- hexagonal HgCaOS (P63mc), under biaxial strain of -1.6% in the (0001) plane: r²SCAN volume 19.5 A^3/atom
- trigonal TaTiHfN3 (P3m1): PET-OMAD-S (machine-learned potential) volume 10.4 A^3/atom
- orthorhombic HgZnMg2STe3 (Pmm2), under biaxial strain of -1% in the (001) plane: r²SCAN hole conductivity effective mass (directional harmonic mean) 0.516 m0, energy relative to the unstrained structure 0.921 meV per atom, average in-plane stress (σ_xx + σ_yy)/2 (tensile > 0) -0.495 GPa
- orthorhombic AlIn3P2As2 (Pmm2), under biaxial strain of -3% in the (001) plane: PET-OMat-S (machine-learned potential) energy relative to the unstrained structure 13.21 meV per atom, average in-plane stress (σ_xx + σ_yy)/2 (tensile > 0) -2.747 GPa
- elemental silicon-I: GGA-PBE volume 20.5 A^3/atom; vs measured: volume = 20.02 Å³/atom (diffraction)
- KScSTe (R3m), -0.75% uniaxial strain along [11-20]: MACE-MPA-0+D3(BJ) (machine-learned potential) volume 26.4 A^3/atom
- monoclinic ordered Ge0.1875Si0.8125 (Cm): GFN1-xTB (tight binding) volume 22.4 A^3/atom
- cristobalite-type boron orthophosphate: BLYP volume 11.3 A^3/atom; vs measured: volume = 10.38 Å³/atom (diffraction)
- carbon, freestanding sheet: GGA-PBE WF 4.24 eV
- Cd3ZnS4 (Pm): HSE06@PBE calculated minimum direct band gap 2.191 eV
- BiAlS3 (R3c), at 1 GPa: PET-OMat-S (machine-learned potential) volume 21.5 A^3/atom
- trigonal SnSi5 (P3m1), under biaxial strain of +2.4% in the (0001) plane: PET-OMAD-S (machine-learned potential) volume 22.9 A^3/atom
- tetragonal AgNiCo2 (I4/mmm): EAM (force field) B_0 147 GPa
- monoclinic Sn3GeSi2N8 (Pm), under biaxial strain of +2% in the (100) plane: GGA-PBE m_e* 0.21 m0
- rhombohedral ordered Hf0.5Ti0.5O2 (R-3m): HSE calculated minimum direct band gap 3.332 eV
- cubic HgPt3 (Pm-3m), under biaxial strain of +1.6% in the (111) plane: DFT-LDA volume 15.8 A^3/atom
- orthorhombic CrZnRbF6 (Imma): r²SCAN net spin moment 0.33 μB/atom
- trigonal GaBP2 (P3m1), (0001) biaxial strain, ε_∥ = +2%, ε_⊥ = 0: PW91 (remark: without LO-TO splitting) highest phonon wavenumber at q = 0 (without LO–TO splitting) 683 cm⁻¹
- monoclinic MoZrSi4 (P2), under biaxial strain of +1.6% in the (010) plane: DFT-LDA near-Fermi-level density of states (DOS, window half-width ≈ 0.4 eV) 0.287 states/eV per atom
- rhombohedral MoSTe (R3m), under biaxial strain of +3% in the (0001) plane: PET-OMAD-S+D3(BJ) (machine-learned potential) energy relative to the unstrained structure 23.92 meV per atom, average in-plane stress (σ_xx + σ_yy)/2 (tensile > 0) 6.315 GPa
- pyrochlore cadmium pyroantimonate: PBE0@PBE calculated electronic band gap 2.49 eV
- orthorhombic W3NbTa2 (Cmmm), under biaxial strain of +1% in the (001) plane: GGA-PBE calculated electronic band gap 0.00 eV
- alpha-titanium, (0001) biaxial strain, ε_∥ = +1.5%, ε_⊥ = 0: MEAM (force field) lowest zone-centre optic mode frequency (negative when imaginary) 169.9 cm⁻¹
- orthorhombic GaAl2Sc3N6 (Pmm2): MACE-MPA-0 (machine-learned potential) formation energy per atom -1.32 eV per atom